Within SCAN, strontianite (SrCO3) in Pnma is found to have a lattice constant a of 5.933 Å, a lattice constant b of 5.092 Å and a lattice constant c of 8.397 Å. Measurements on SrCO3 (Pnma) find a = 5.11 Å (oP20, on the paper's own axes).
tungsten tetrachloride (WCl4) in C2/m was studied in B3LYP, where its lattice constant a equals 18.130 Å, its lattice constant b equals 6.558 Å, its lattice constant c equals 11.978 Å and its cell angle β equals 131.51 degrees. Measurements on WCl4 (C2/m) find a = 11.782, b = 6.475, c = 8.062 Å (single crystal, single-crystal X-ray diffraction, on the paper's own axes).
Within r2SCAN+U, BaCuO5Sm2 in Pnma is found to have a lattice constant a of 12.379 Å, a lattice constant b of 5.760 Å and a lattice constant c of 7.295 Å. As measured, it has a = 12.405, b = 5.744, c = 7.283 Å (diffraction, on the paper's own axes).
Within vdW-DF3-opt2, cubic calcium titanate in Pm-3m is found to have a lattice constant a of 3.853 Å. In experiments on CaTiO3 (Pm-3m), a = 3.897 Å (cubic perovskite, high-temperature phase, above about 1400 C).
Within PBE+D3, strontium hydroxide (Sr(OH)2) in Pnma is found to have a lattice constant a of 9.860 Å, a lattice constant b of 3.909 Å and a lattice constant c of 6.001 Å.
Within RPBE, cubic ZrO2 in Fm-3m is found to have a lattice constant a of 5.150 Å. In experiments on ZrO2 (Fm-3m), a = 5.12 Å (cubic fluorite, value depends on stabiliser content).
Within LAK, rubidium iron molybdate (RbFeMo2O8) in P-3m1 is found to have a lattice constant a of 5.710 Å and a lattice constant c of 7.401 Å. Experiment gives it a = 5.69, c = 7.48 Å.
Within hybrid DFT (HSE06), corundum-type Ti2O3 in R-3c is found to have a lattice constant a of 5.191 Å and a lattice constant c of 13.539 Å. In the lab, it shows a = 5.158, c = 13.611 Å (corundum, 296 K).